{"compound": "W3S4Se2", "system": "2D slab, strained +1.2% along both in-plane axes", "method": "r²SCAN", "computed energy gap [eV]": 1.54}
{"compound": "rock-salt MgS", "space_group": "Fm-3m", "system": "-1% biaxial strain in the (001) plane", "method": "GW (G₀W₀@PBEsol)", "computed lowest direct bandgap [eV]": 5.272}
{"compound": "cubic TaC", "method": "DFT-LDA", "formation enthalpy [eV/atom]": -0.68, "experiment": "formation enthalpy = -144.8 kJ/mol (face-centred cubic)"}
{"compound": "Nb2WMoS8", "space_group": "Pmm2, No. 25", "system": "+2% uniaxial deformation along [100]", "method": "PBE+D3(BJ)", "strain energy [meV per atom]": 4.179, "uniaxial stress (tension positive) [GPa]": 3.676}
{"compound": "HgNO3", "space_group": "R3m, No. 160", "method": "GGA-PBEsol", "formation enthalpy [eV/atom]": -0.25}
{"compound": "stishovite (SiO2)", "space_group": "P42/mnm, No. 136", "method": "DFT-LDA", "computed lowest direct bandgap [eV]": 5.099, "experiment": "optical gap = 8.75 eV (single crystal, 290 K, optical absorption threshold)"}
{"compound": "Ag3Au3Sn2", "space_group": "P-6m2, No. 187", "method": "GGA-PBEsol", "density of states within about 0.2 eV of the Fermi energy [states/eV per atom]": 0.266}
{"compound": "ScTaSb2Cl2", "space_group": "P2/m, No. 10", "system": "under an applied pressure of 4 GPa", "method": "PBE+D3(BJ)", "V/N [Å³/atom]": 21.2}